Calculated properties

compound & symmetry & case & theory & remark & theoretical E_g [eV] & measured \\
\hline
Hf2ZrIn3 & - & (010) film, about 13 Å thick ({110} on the underlying tetragonal axes), with Cd for the outermost In & DFT-r2SCAN & - & 0.0 & - \\
monoclinic Cu₂SiS₃ & Cc & - & DFT (LDA) & - & 1.2 & band gap = 2.56 eV (powder) \\
Na₃Sr₂CaSb₂Bi & Amm2 & (010) facet, film thickness 13.9 Å & HISS & - & 0.9 & - \\
IrRh₈ & I4/mmm & - & DFT-HSE06 & - & 0.0 & - \\
LaTi2Ga4 & I4/mmm & (100) surface, 10.3 Å film & DFT-HSE06 & - & 0.0 & - \\
Ca4Pd2N & I4/mmm & (100) surface, 9.3 Å film & DFT-HSE06 & - & 0.0 & - \\
alpha-quartz SiO2 & P3221 & (0001) surface, 5.5 Å film & r2SCAN+rVV10 & - & 4.2 & bulk SiO2 (hexagonal, P3121): band gap = 8.9 eV (direct) \\
Sc₂ZrPd & P4/mmm & (110) facet, film thickness 9.3 Å & DFT-HSE06 & - & 0.0 & - \\
CoPt4Ni4 & I4/mmm & (100) surface, 15.8 Å film & DFT-HSE06 & - & 0.0 & - \\
IrRhZnSn & F-43m & (110) surface, 6.6 Å film & HSEsol & - & 0.0 & - \\
SrLa₄Pt₄ & - & (100)-oriented film, ~10 Å thick, indexed on the ordered crystal's axes & DFT-HSE06 & - & 0.0 & - \\
Ba4MnCuSi6 & Fmm2 & - & PBEsol+DMFT & not the ground state & 0.0 & - \\
MnNi2 & I41/amd & - & HSEsol & - & 0.0 & - \\
CsMnInCl₆ & P312 & - & PBEsol+DMFT & - & 3.7 & - \\
Zn₂ZrF₈ & C2/m & (001) facet, film thickness 4.3 Å & DFT-HSE06 & - & 7.1 & - \\
MgYAu₂Zn₂ & P3̄m1 & - & HSEsol & - & 0.0 & - \\
Sc₂RuZn₂ & I4/mmm & (101) facet, film thickness 12.6 Å & HSE12s & - & 0.0 & - \\
Zr₃TaAl₂C₂ & Cm & - & DFT-HSE06 & - & 0.0 & - \\
Ca₅Pd₄Au & P4/mmm & (101) facet, film thickness 13.7 Å & HISS & - & 0.0 & - \\
InBiTe & Pnma & (010) facet, film thickness 8.9 Å & vdW-DF3-opt2 & - & 0.3 & - \\
MgCu₄P₂ & P4₂/mnm & (001) facet, film thickness 7.4 Å & DFT-HSE06 & - & 0.0 & - \\
Cs2NaMnH6 & P-3m1 & - & PBEsol+DMFT & - & 0.9 & - \\
BaSn2Te3 & C2/c & (100) surface, 14.0 Å film & DFT-PBEsol & - & 0.9 & - \\
Mn₅Ge₃ & Im3̄m & - & DFT (LDA) & - & 0.0 & Mn5Ge3 (P63/mcm): band gap = 0 eV (metallic, no gap) \\